DFT results

Formula; Space group; Case; experimental value; Functional; Remark; Result
palladium dioxide; P-3m1, trigonal; -; -; DD-r²SCANH; -; theoretical smallest direct gap 2.372 eV
InGa3P2As2; R3m, rhombohedral; -; -; r2SCAN; -; theoretical smallest direct gap 0.631 eV
BiGaO3; Cm, monoclinic; at 6 GPa; -; r2SCAN; -; theoretical smallest direct gap 3.291 eV
Au2CaGeSe2Te2; C2, monoclinic; -; -; LDA; doubtful: the cells may differ in a second way, such as a distortion that only some of them made, so their differences needn't come from the stated change; theoretical smallest direct gap 1.369 eV
ZrSn2C3; Imm2, orthorhombic; -; -; vdW-DF2; -; theoretical smallest direct gap 1.387 eV
CsNa2BiBr6; R3; +2.4% biaxial strain in the (0001) plane, other dimensions held; -; r²SCANh; -; theoretical smallest direct gap 4.595 eV
Ca2GeS3; P-3m1, trigonal; on the lattice of Ca2SnS3; -; B3PW91; -; theoretical smallest direct gap 3.049 eV
seleninyl fluoride; Pca21, orthorhombic; -; -; evGW@r²SCAN; -; theoretical smallest direct gap 7.956 eV
AlSiTe; R-3m, rhombohedral; -; -; LDA; -; theoretical smallest direct gap 1.133 eV
InGa3P3Sb; P3m1; -1.6% biaxial strain in the (11-20) plane; -; HSE06; -; "theoretical smallest direct gap 0.247 eV; ΔE vs. the undeformed cell 6.205 meV/atom; half-trace of the in-plane stress tensor (compression negative) -2.634 GPa"
zinc-blende BP; F-43m; -; BP (F-43m): smallest direct gap = 4.25 eV (film, photo- and electroreflectance); HSE06; -; theoretical smallest direct gap 4.363 eV
BaLa2HfO6; R3, rhombohedral; -; -; HSE06; -; theoretical smallest direct gap 5.809 eV
LiHgBr3; C2/m, monoclinic; -; -; HSE06+D3(BJ); -; theoretical smallest direct gap 3.028 eV
Ba3SrZn2P2Sb2; Pm; -; -; HSE06; -; "theoretical smallest direct gap 1.103 eV; orientationally averaged effective hole mass (harmonic average) 0.217 m0; isotropic shear modulus μ (Hill approximation) 16.65 GPa; Hill-averaged Young's modulus 42.41 GPa; VRH Poisson's ratio 0.273; isotropic aggregate V_P 3.383 km s⁻¹"
MgCdSi2As4; I-4, tetragonal; +2.4% uniaxial strain along [110], other dimensions held; -; mTASK; -; theoretical smallest direct gap 2.275 eV
Na3HF2; Immm, orthorhombic; +1.6% uniaxial strain along [001]; -; GW (G0W0@r²SCAN); -; theoretical smallest direct gap 9.230 eV
BaPdH6; R-3m; -; -; DD-r²SCANH; -; theoretical smallest direct gap 4.129 eV
zinc silicon nitride; R3m, rhombohedral; at 5 GPa; -; r²SCAN+D4; -; theoretical smallest direct gap 1.316 eV
Cd3HgZn2Te6; P3m1, trigonal; at 1.5 GPa; -; AM05; -; theoretical smallest direct gap 0.305 eV
MgCdI2; P63/mmc, hexagonal; -; -; DD-r²SCANH; -; theoretical smallest direct gap 2.905 eV
RbLiBr2; Immm, orthorhombic; at 4.5 GPa; -; DD-RSH-CAM; -; theoretical smallest direct gap 7.373 eV
Au2AlBSe4; I-4, tetragonal; -; -; B3LYP; -; theoretical smallest direct gap 1.591 eV
Rb2ZrBr6; Fm-3m, cubic; -; -; HSE06; -; theoretical smallest direct gap 3.964 eV
Sc2YAl2N5; R3m, rhombohedral; +3% biaxial strain in the (0001) plane, other dimensions held; -; HSE06; -; "theoretical smallest direct gap 2.436 eV; ΔE vs. the undeformed cell 31.30 meV/atom; half-trace of the in-plane stress tensor (compression negative) 14.70 GPa"